First-principles data

* LiGaTe2 (lithium gallium ditelluride) in R3m, #160: PBEsol formation energy from the elements -0.49 eV/atom
* Ni4SiGe3 in Pm, #6, (010) biaxial strain, ε = -0.75%: PBEsol calculated band gap 0.00 eV
* Zr2NbCN2 in Cm, Cm order with 56% unlike pairs: r²SCAN formation energy from the elements -1.10 eV/atom
* TaW in Cmme, #67, (100) biaxial strain, ε = -1%: r²SCAN unit-cell parameter a 3.258 Å, length of lattice vector b 4.574 Å, cell length c 8.979 Å, density 18.11 g/cm3, mean nearest-neighbor separation 2.735 Å, shortest Ta–neighbor distance in the first coordination shell 2.772 Å
* TiRu2Al in P4/mmm, +1% uniaxial strain along [001]: PBEsol lowest Γ-point phonon frequency excluding acoustic modes (imaginary reported as negative) 157.4 1/cm
* LaRh2Ge2 in I4/mmm, at 8 GPa: PET-OMat-S (machine-learned potential) volume per atom 17.9 A^3/atom
* Mo2Co in Fm-3m, #225, at 2.5 GPa: PBE (remark: not the ground state) DOS within ~0.2 eV of EF 1.357 states/eV per atom, mean Fermi velocity ⟨vF⟩ 3.209 10⁵ m/s, spin polarization around the Fermi energy 3.75 %
* SnGe4SeTe4 in R3m, #160, (0001) biaxial strain, ε = +1.2%: rVV10 energy relative to the unstrained structure 2.011 meV atom⁻¹, average in-plane stress (σxx + σyy)/2 (tensile > 0) 0.901 GPa
* AgIn in C2/m, #12, (001) in-plane biaxial strain of +3%, no out-of-plane cell relaxation: r²SCAN (remark: without LO-TO splitting) highest optical phonon frequency at Γ 142 1/cm
* LiAu2 in P-3m1, +2.4% biaxial strain in the (0001) plane: PBEsol DOS within ~0.2 eV of EF 0.253 states/eV per atom, mean Fermi velocity ⟨vF⟩ 11.69 10⁵ m/s, average in-plane stress (σxx + σyy)/2 (tensile > 0) 5.893 GPa
* stishovite (SiO2) in P42/mnm, at 8 GPa: PBEsol lowest Γ-point phonon frequency excluding acoustic modes (imaginary reported as negative) 206.1 1/cm, ε∞ (isotropic average) 3.433; vs lab value: SiO2 (amorphous) at ambient pressure: electronic permittivity = 2.15 (high-frequency dielectric constant)
* Hg5S3Se2 in R3m: Stillinger-Weber (force field) bulk elastic modulus 61 GPa
* InGaP2 in Cm, #8: LDA calculated minimum direct band gap 0.553 eV; vs lab value: InGaP2 (alloy, F-43m): band gap = 1.9 eV (295 K)
* Ga4As3Bi in Pmm2, #25: r²SCAN formation energy from the elements -0.31 eV/atom
* InB3N4 in P3m1, #156: r²SCAN (remark: without LO-TO splitting) highest optical phonon frequency at Γ 1239 1/cm
* MgZnSSe in P3m1, #156, (0001) biaxial strain, ε = +3%: PBEsol directional harmonic mean hole mass ⟨1/mh*⟩⁻¹ 0.395 m_0